DFT results

Calculations on CuBS2 (space group I-42d) with vdW-DF2 yield a formation energy of -0.42 eV/atom. Calculations on NiPtAl2 (space group I-4m2) with GGA-PBEsol yield a formation energy of -0.78 eV/atom. Calculations on ordered Mg0.5Zn0.5S0.5Se0.5 (space group R3m) with PBEsol on HSE06 bands with spin–orbit coupling (remark: doubtful) yield a μh in the basal plane at 300 K of 70.36 cm²/(V s), a μh along c at 300 K of 6.296 cm²/(V s), an average μh in the strain plane at 300 K of 38.33 cm²/(V s) and a hole drift mobility perpendicular to the plane of strain (T = 300 K) of 70.36 cm²/(V s). With PET-OMAD-S (machine-learned potential), we obtain for SrFe2PAs (space group I4mm) a single-crystal elastic constant C44 of 52.35 GPa, a Poisson's ratio from the Hill-averaged bulk and shear moduli of 0.251, a vL (polycrystal) of 4.857 km s⁻¹, a speed of sound (shear waves, polycrystal) of 2.799 km s⁻¹ and a θD from elastic constants of 363.1 K. Calculations on YIr2Sn (space group I4/mmm) with r²SCAN yield a crystal density of 13.53 g cm⁻³, an average nearest-neighbor distance of 2.886 angstrom, an a-axis length of 4.435 angstrom, a c-axis length of 7.387 angstrom and an average Ir-site bond length (14 nearest neighbors) of 3.073 angstrom. With LDA, we obtain for Ti4RuPd (space group P4/mmm) ((001) biaxial strain, ε = -2%) (remark: doubtful: the average over energy may be far from the value at the Fermi level itself, and can even change the other way) a density of states within about 0.2 eV of the Fermi energy of 0.745 states/eV per atom. With GGA-PBEsol, we obtain for Pb4Zn2S3Se3 (space group P3m1) an average ε∞ of 8.460 and a polarization-averaged long-wavelength refractive index of 2.909. With HSE06, we obtain for plumbous oxide (PbO) (space group P6_3mc) a calculated Eg^dir of 2.826 eV. Experiment gives PbO (P4/nmm) a smallest direct gap of 2.84 eV (300 K, optical absorption). Calculations on zinc-blende magnesium selenide ((001)-plane biaxial strain: +1.6%, cell clamped out of plane) with DD-r2SCANH yield a calculated Eg^dir of 4.284 eV. As measured, unstrained MgSe (zinc blende, F-43m) has a band gap of 4.05 eV (300 K). Calculations on ordered InAs0.25P0.75 (space group Pm-3m) (uniaxially strained by +2% along [110], zero transverse strain) with GGA-PBEsol yield a lowest zone-center optical phonon frequency (negative if imaginary) of 35.18 cm^-1. Calculations on ZnAl2SnN4 (space group I-4) with MACE-MPA-0+D3(BJ) (machine-learned potential) yield a lowest zone-center optical phonon frequency (negative if imaginary) of 164.2 cm^-1. With PBEsol0, we obtain for Mg2Pb3S5 (space group R-3m) a calculated band gap of 1.15 eV.